Computed values

formula & space group & case & experiment & method & remark & result \\
\hline
Sr2YSbO6 & Fm-3m & - & - & HSE06 & - & calculated minimum vertical gap between the valence and conduction bands 5.56 eV; density 5.61 g cm⁻³; ΔE vs. competing phases 49 meV atom⁻¹ \\
Na3BaCaN & P3m1 & - & - & r2SCAN & - & ρ_el-ph (T = 300 K, lowest-resistivity direction) 6.80 uOhm cm; ratio of the resistivity along the least conductive direction to that along the most conductive 26.08; ρ_ph(77 K) from Ziman's formula with r2SCAN 1.80 uOhm cm; phonon-limited temperature coefficient of resistivity α (r2SCAN, 300 K) 0.36 % per K; r2SCAN Drude scattering time τ at 300 K 31.4 fs; r2SCAN plasma frequency 3.94 eV \\
Cs4(N3)3Br & P4/mbm & - & - & HSE06 & - & calculated VBM–CBM gap 5.31 eV \\
NaIn(CO3)2 & R-3 & - & - & HSE06 & - & calculated minimum vertical gap between the valence and conduction bands 6.35 eV; density 3.76 g cm⁻³; ΔE vs. competing phases -99 meV atom⁻¹ \\
Sr3ZnSb2O9 & P-3m1 & - & - & HSE06 & - & calculated VBM–CBM gap 2.51 eV \\
CuCNO & Cmcm & - & - & r2SCAN & - & electronic dielectric constant 4.86 \\
MgGe2As2S2 & P-3m1 & gap: HSE06, wavelength: 589, thickness: 500 & - & r2SCAN+rVV10 with independent particles and HSE06's gap, where absorption reaches 1 per μm & by direct transitions alone, 0.18 eV above the indirect gap & photon energy at which the absorption coefficient reaches 1 μm⁻¹ 1.87 eV \\
Ca2TaN3 & C2/m & - & - & r2SCAN & - & density 6.53 g cm⁻³; cohesive energy 5.87 eV per atom \\
Nb & Im-3m & - & electron–phonon coupling constant 1.04 (bcc, tunnelling, proximity electron tunneling spectroscopy) & linear response in r2SCAN & - & total EPC strength 1.60 \\
Ca2Pt2In & C2/c & - & - & r2SCAN, for the best-conducting or the mean polarisation & - & ħω_p of the lowest plasmon (most conductive polarisation or polarisation average) 10.91 eV \\
LaCuOS & P4/nmm & - & - & r2SCAN & - & ΔH_f -2.27 eV per atom \\
RbAc2CuSeS3 & Cmcm & - & - & PBEsol & - & calculated VBM–CBM gap 1.27 eV \\
Li2AgPb & Fm-3m & - & - & linear response in PBEsol & - & total EPC strength 0.73 \\
K3Cu3Ta2S8 & C2/c & - & - & r2SCAN+rVV10 & - & ΔH_f -1.12 eV per atom \\
LaGa2Al2 & I4/mmm & - & - & r2SCAN+rVV10 & - & density 5.50 g cm⁻³; ΔE vs. competing phases -62 meV atom⁻¹; cohesive energy 4.11 eV per atom; density of states at the Fermi level 0.45 per eV per atom \\
Ca6Y2NiPt & Amm2 & - & - & r2SCAN & - & ΔH_f -0.33 eV per atom \\
BaNdO(BO3) & Amm2 & - & - & r2SCAN & 4f moments left out & net spin moment 0.00 μB per atom \\
BaSr3N2Cl2 & R3m & - & - & r2SCAN+rVV10 & - & wavenumber of the softest optical phonon 43 cm⁻¹; highest optical phonon frequency for q → 0 including the nonanalytic term 455 cm⁻¹; total width Δω of the hyperbolic spectral ranges 254 cm⁻¹ \\
Tl2CdBr8 & P-3 & - & - & HSE06 & - & calculated VBM–CBM gap 1.99 eV \\
AgNbCl6 & C2 & orbitals: Ag Cl Nb & - & r2SCAN+rVV10 & - & calculated smallest direct bandgap minus fundamental bandgap of an isolated layer 0.03 eV; isolated-layer ionization energy IE (work function if metallic) 7.18 eV; ΔE_vac across an isolated layer 0.00 eV; calculated band gap shift of the free-standing single layer relative to the bulk 0.25 eV; net magnetic moment per unit area of a freestanding monolayer 0 μB per nm² \\
NASICON-type TlTi2(PO4)3 & - & - & - & DD-r2SCANH with spin-orbit coupling & - & calculated VBM–CBM gap 5.17 eV \\
NaAgPb5 & P4/mmm & - & - & anisotropic Eliashberg theory in PBEsol & - & T_c (aniso. Eliashberg) 0.9 K \\
In2Te & P-3m1 & - & In2Te (phase not stated): density 6.47 g/cm³ & r2SCAN+rVV10 & - & density 6.56 g cm⁻³; ΔE vs. competing phases 24 meV atom⁻¹; cohesive energy 2.87 eV per atom; density of states at the Fermi level 0.32 per eV per atom \\
YMgRh4 & F-43m & - & - & r2SCAN & - & average volume per atom 16.8 A^3/atom \\